DFT results

At the r2SCAN level, a neutral Sb-site vacancy (V_Sb) in CoSb₃ (cobalt antimonide) (Im3̄) (Sb-rich environment, 32 atoms per supercell) shows a formation energy of 2.94 eV.
According to PBE, the (112̄0) face of MgZnO₂ (magnesium zinc oxide) (P3m1) (slab thickness = 9.8 Å) has an ionization energy of 5.47 eV.
At the SCAN level, a sheet of Pb2Sn2SeS5 (remark: doubtful: it includes the strain energy of another functional's geometry) shows an alloy formation energy referenced to the corresponding PbSnSe₃ and PbSnS₃ sheets of 5.453 meV per atom.
According to PBEsol, Sr₂HfZrO₆ (strontium hafnium zirconium oxide) (C2/m) (remark: doubtful: it includes the strain energy of another functional's geometry) has an energy relative to the composition-weighted average of SrHfO₃ and SrZrO₃ in their Imma forms of 0.179 meV per atom.
At the PBE level, a (110)-oriented CrVO₄-III surface (slab thickness = 4.6 Å) shows an ionization energy of 6.58 eV.
At the r2SCAN level, YLuO₃ (yttrium lutetium oxide) (C2/m) shows a static relative permittivity of 20.9.
According to r²SCAN+D3(BJ), a 2D sheet of In₂TeSe (P3m1) (1-layer slab) has a mean NN distance of 2.742 Å, a vertical distance between the top and bottom atoms of 5.434 Å and an a of 4.167 Å.
At the r2SCAN level, intermetallic Ti₂Cu (I4/mmm) shows an a of 2.926 Å and a cell length c of 10.68 Å. Experimentally, it has a = 2.943 Å (MoSi2 type).
According to PBEsol, Ge₅Sn (I4̄m2) (remark: doubtful) has a density of electronic states g(E) within roughly 0.4 eV on either side of the Fermi level of 0.080 states/eV per atom.
At the MACE-MPA-0+D3(BJ) (machine-learned potential) level, the (010) face of Na₂PbO₂ (sodium lead oxide) (P2₁2₁2₁) (slab thickness = 10.1 Å) shows a surface energy γ of 0.85 J/m2.
At the PBEsol level, CsGeCl3 (R3m) shows a static relative permittivity of 17.2.
At the PBEsol level, MgCd2C3N6 (C2/m) shows a mean Mg–neighbor distance (6 nearest neighbors) of 2.203 Å and a mean Cd–neighbor distance (6 nearest neighbors) of 2.361 Å.
According to PBE, the (101) surface of PdNi2 (I4/mmm) (10.3 Å film) has a net magnetic moment μ of 0.59 Bohr magnetons per atom.
At the PBEsol level, a (001)-oriented bcc Sr surface (slab thickness = 11.7 Å) shows a density of electronic states g(E) within roughly 0.2 eV on either side of the Fermi level of 1.355 states/eV per atom.
According to r2SCAN, a (110)-oriented chalcopyrite AgGaS₂ surface (slab thickness = 10.0 Å) has an ionization energy of 6.17 eV.
According to PBEsol, substitutional Ru on the Co site (Ru_Co) (site 2 of 3) in intermetallic Fe₃Co₂Pt (P4/mmm) (12.5% Ru substitution) has an a of 3.795 Å, a cell length c of 9.988 Å, a doped-site bond distance d_avg, averaged over the 12 nearest neighbours of 2.548 Å and a lattice volume change on a per-atom basis of 1.623 %.
At the PBEsol level, a (001)-oriented orthorhombic perovskite LaScO₃ surface (slab thickness = 8.5 Å) shows a mean NN distance of 2.111 Å, a z_max − z_min of the slab's atomic positions of 7.299 Å and a shortest interatomic contact of 1.977 Å.
At the PBEsol level, L12-ordered Fe₃Pt shows a net magnetic moment μ of 2.02 Bohr magnetons per atom. As measured, it has a saturation moment per atom of 2.24 μB (Cu3Au type, 0 K, ordered state).
At the PBEsol level, Cd₂Hg₃SeTe₄ (Imm2) shows an E_form of -0.24 eV atom⁻¹.
At the PBEsol level, AlTaO₄ (aluminum tantalum oxide) (Cmc2₁) shows a V/N of 11.9 Å³/atom. As measured, AlTaO4 (C2/m) has a volume of 11.73 Å³/atom (diffraction).
According to PBEsol, B33 ZrNi (Cmcm) (remark: doubtful: it includes the strain energy of another functional's geometry) has an E_form of -0.45 eV atom⁻¹. Measurements on it find a formation enthalpy of -101 kJ/mol, or -0.523 eV per atom (give or take 0.016, by direct synthesis calorimetry).
According to WC, a neutral Bi-on-Au antisite defect (Bi_Au) in C15 Au₂Bi (supercell of 24 atoms) (remark: doubtful) has a density of electronic states g(E) within roughly 0.4 eV on either side of the Fermi level of 0.367 states/eV per atom.
According to r2SCAN, SiGe (Imm2) has a V/N of 22.5 Å³/atom.
At the PBE0@PBE level, the neutral Sn self-interstitial (Snᵢ) in Hf₂ZrSnO₈ (hafnium zirconium tin oxide) (Fmm2) (supercell of 24 atoms) shows a computed largest gap near E_F of 2.273 eV and a computed E_LUMO − E_HOMO of 2.273 eV.